DFT (PBEsol) predicts that Zn2Cd3Se2Te3 (Imm2) (at 2 GPa) has a calculated E_g^dir of 0.636 eV.

r2SCAN+D3(BJ)-ATM gives CaMg2H6 (P4/mmm, tetragonal) ((110) biaxial strain, ε = +0.8%) a volume per atom of 11.7 Å^3/atom.

DFT (PBEsol) predicts that rutile SnO2 (P42/mnm) has a lowest Γ-point phonon frequency excluding acoustic modes (imaginary reported as negative) of 103.6 1/cm, a direction-averaged lattice contribution to the thermal conductivity at 300 K of 37.03 W m⁻¹ K⁻¹, an in-plane (⊥ c) lattice thermal conductivity at 300 K of 31.02 W m⁻¹ K⁻¹, a κ_L along the c axis at 300 K of 49.05 W m⁻¹ K⁻¹ and a κ_l,avg (300 K, no isotope scattering) of 38.98 W m⁻¹ K⁻¹. Measurements on it find a thermal conductivity of 0.311 W/(cm K) (ceramic, 315 K, 98 wt% SnO2, bulk density 6.5 g/cm3), a thermal conductivity of 55 W/(m K) (rutile, in the basal plane) and a thermal conductivity of 98 W/(m K) (along c, 300 K).

HISS predicts that Cu3Au-type VPt3 (uniaxial strain ε = -1.5% along [001]) has a density of states within about 0.2 eV of the Fermi energy of 0.341 states/eV per atom, a spin polarization around the Fermi energy of 50.68 %, a maximum local spin moment of 1.991 μ_B, an E_strain of 3.069 meV per atom and a σ (uniaxial, tension positive) of -4.015 GPa. As measured, unstrained VPt3 (phase not stated) has an ordered moment of 1 μB (for V, 1.7 K, atomically ordered).

r2SCAN meta-GGA predicts that ordered ZnSe0.375Te0.625 (P3m1, trigonal) has an E_f of -0.64 eV atom⁻¹.

BEEF-vdW gives Hf3Al2B4 (R32, rhombohedral) (uniaxial strain ε = -0.8% along [1-100]) a density of states within about 0.2 eV of the Fermi energy of 0.136 states/eV per atom, an E_strain of 0.709 meV per atom and a σ (uniaxial, tension positive) of -2.286 GPa.

DFT (PBEsol) predicts that Cs2Ag2HfSe3S (P1, triclinic) has a polycrystalline transverse sound velocity of 1.561 km s⁻¹ and a Debye temperature from elastic constants of 166.7 K.

DFT (PBEsol) predicts that Zn2PtAg (P4/mmm, tetragonal) has an E_f of -0.30 eV atom⁻¹.

r2SCAN50 predicts that Cs2YbCl4 (I4/mmm, tetragonal) (biaxially strained by +1.5% in the (001) plane, cell otherwise fixed) has a calculated band gap of 6.93 eV.

HSE06 hybrid DFT gives Y3RuZn2 (P4/mmm, tetragonal) a lowest Γ-point phonon frequency excluding acoustic modes (imaginary reported as negative) of 77.82 1/cm.

HSE06+BSE gives CsRbSrS2O8 (R3m, rhombohedral) (in the unit cell of CsRbSrSe2O8) a binding energy of the lowest zero-momentum exciton of 1.154 eV and a refractive index at 589 nm including excitonic effects of 1.661.

BLYP gives Ti2Al (P-62m, hexagonal) a density of states within about 0.2 eV of the Fermi energy of 0.776 states/eV per atom.

vdW-DF-C09 gives LaGaGe (P6/mmm, hexagonal) a density of states within about 0.2 eV of the Fermi energy of 0.293 states/eV per atom.

DFT (PBEsol) predicts that ordered Cd0.25Zn0.75S0.75Se0.25 (R3m, rhombohedral) has a static dielectric constant of 9.7.

BEEF-vdW predicts that LaIrGe (P4/nmm, tetragonal) has a density of states within about 0.4 eV of the Fermi energy of 0.719 states/eV per atom.

SevenNet-l3i5 (machine-learned potential) predicts that Ag2CaSnSe4 (I-42m, tetragonal) has an E_f of -0.63 eV atom⁻¹.

DFT (PBEsol) gives GaBiS3 (P2_1/m, monoclinic) an electron band mass of 0.79 mₑ.

r2SCAN meta-GGA gives ordered Ga0.5Al0.5P0.25Sb0.75 (Cm, monoclinic) a m_h* (harmonic average over directions) of 0.168 mₑ.

HSE06 hybrid DFT gives TiCu (Pmmm, orthorhombic) (in the unit cell of TiIr) a net magnetic moment μ of 0.62 μ_B/atom.

PET-MAD-S 1.6 (machine-learned potential) predicts that HfPt2Au (I4/mmm, tetragonal) has a lowest Γ-point phonon frequency excluding acoustic modes (imaginary reported as negative) of 108.5 1/cm.

DFT (PBEsol) predicts that La2CuAl7 (P4mm, tetragonal) has an E_f of -0.41 eV atom⁻¹.

HSE06 hybrid DFT predicts that stannite copper cadmium germanium selenide (I-42m, tetragonal) (uniaxial strain ε = +0.8% along [100]) has a calculated E_g^dir of 0.856 eV. Experimentally, unstrained Cu2CdGeSe4 (α, stannite type, I-42m) has a band gap of 1.29 eV.

DFT (PBEsol) predicts that CaLuLiS3 (C2/m, monoclinic) has a m_h* (harmonic average over directions) of 0.572 mₑ, a shear modulus (VRH average) of 39.64 GPa, a VRH Young's modulus of 98.48 GPa, a polycrystalline Poisson's ratio ν (Hill average) of 0.242 and a speed of sound (longitudinal, polycrystalline) of 5.119 km s⁻¹.

r2SCAN meta-GGA predicts that Cd2SnSeS3 (Cm, monoclinic) has an electron band mass of 0.23 mₑ.

optB88-vdW predicts that L12 VPd3 (biaxially strained by +2.4% in the (111) plane, cell otherwise fixed) (remark: not the ground state) has a net magnetic moment μ of 0.33 μ_B/atom.

vdW-DF-cx gives Ti3V3C4Si2 (P3m1, trigonal) a calculated band gap of 0.00 eV.

MACE-MPA-0 (machine-learned potential) predicts that ScZn2SbS6 (R3) has a shear modulus (VRH average) of 17.37 GPa, a VRH Young's modulus of 48.33 GPa, a stiffness matrix element C11 of 105.8 GPa, a stiffness matrix element C12 of 67.52 GPa, a stiffness matrix element C13 of 53.31 GPa and a stiffness matrix element C33 of 108.0 GPa.

AM05 predicts that ordered Zr0.5Ti1.5Mo3Cr (R3m, rhombohedral) (remark: doubtful: it includes the strain energy of another functional's geometry) has an E_f of -0.01 eV atom⁻¹.

PBEsol+DMFT gives VSn2S3Se3 (R3) (-1.2% biaxial strain in the (0001) plane) a largest paramagnetic-state d-shell local moment at long times of 0.423 μ_B, a largest instantaneous d-electron local moment of 1.835 μ_B and a quasiparticle mass enhancement of 1.295.

DFT (PBEsol) gives SrZnHgAl2 (Cmcm) a bulk modulus B_0 of 63 GPa.

r2SCAN meta-GGA predicts that CuGa3As2Se2 (P-4m2) (at 4.5 GPa) (remark: without LO-TO splitting) has a highest-frequency Γ mode without LO–TO splitting of 294 1/cm.

r2SCAN meta-GGA predicts that MgSc2HfN4 (P2/m) (+3% uniaxial strain along [100], other dimensions held) has an E_strain of 13.11 meV per atom and a σ (uniaxial, tension positive) of 12.11 GPa.